Task: estimate the HSE result for zinc-blende aluminium nitride.
Answer: calculated smallest direct gap 5.495 eV
As measured, AlN (F-43m) has a smallest direct gap of 5.93 eV (film, spectroscopic ellipsometry).